Simulation summary

crystal, symmetry, system, method, remark, result, expt.
Cd1 O1 Sr1 Te1, "P63mc, hexagonal", -, r2SCAN+D3(BJ)-ATM, -, formation energy -1.71 eV/atom, -
O7 Ti2 Tl2, "C2/m, monoclinic", -, DFT (PBEsol), -, effective mass of electrons 0.75 m_e, -
La2 Si2 Te1, "R-3m, rhombohedral", -, DFT (PBEsol), -, mean atomic volume 25.5 Å^3/atom, -
Co1 Ga2 Nb1, "P4/mmm, tetragonal", -3% strain applied along the [100] axis, DFT (PBEsol), -, density of electronic states g(E) within roughly 0.2 eV on either side of the Fermi level 0.525 states/eV per atom; mean Fermi speed 3.780 10⁵ m/s; spin polarization P close to the Fermi level 15.82 %; maximum site-projected spin moment 0.296 μ_B; total energy per atom referenced to zero strain 6.980 meV atom⁻¹; uniaxial normal stress (compression negative) -5.543 GPa, -
Au1 Ti1 Zn1, "P63/mmc, hexagonal", -, MS2, -, computed bandgap 0.00 eV, -
Bi2 Cd1 N8 P2 Zn3, "P1, triclinic", -, PET-MAD-S 1.6 (machine-learned potential), -, formation energy -0.18 eV/atom, -
Bi1 Cu2 La1 O2 Se2, "P4mm, tetragonal", biaxially strained by +0.5% in the (100) plane, DFT (r2SCAN), -, mean atomic volume 17.9 Å^3/atom, -
As1 Au2 Ca2 Sb1, "P3m1, trigonal", -, PET-MAD-S 1.6 (machine-learned potential), -, min. optical phonon freq. at Γ (imag. as negative) 46.63 cm⁻¹, -
Ca2SiO4 (dicalcium silicate), "P21/m, monoclinic", -, r2SCAN+D3(BJ)-ATM, -, mean atomic volume 13.0 Å^3/atom, Ca2SiO4 (P21/c): volume = 12.32 Å³/atom (diffraction)
Cu1 P1 Sr1, "P-6m2, hexagonal", -, DFT (PBEsol), -, bulk modulus B 74 GPa, -
YZn2Ga2, I4/mmm, at 3 GPa, DFT (r2SCAN), -, min. optical phonon freq. at Γ (imag. as negative) 82.05 cm⁻¹, -
ordered In0.875Al0.125P, "F-43m, cubic", -, DFT (PBEsol), -, formation energy -0.25 eV/atom, -
Hg1 Mn3 S1 Te3, "Amm2, orthorhombic", -, vdW-DF2, not the ground state, formation energy -0.17 eV/atom, -
As1 C1 Nb1 Ti1, "P-6m2, hexagonal", -, optB88-vdW, -, density of electronic states g(E) within roughly 0.2 eV on either side of the Fermi level 0.328 states/eV per atom, -
Al3 Ga1 N2 Sb2, "P3m1, trigonal", -, DFT (r2SCAN), doubtful, c 17.12 Å, -
Pt5 W1, "P-62m, hexagonal", -, DFT (r2SCAN), -, min. optical phonon freq. at Γ (imag. as negative) 73.68 cm⁻¹, -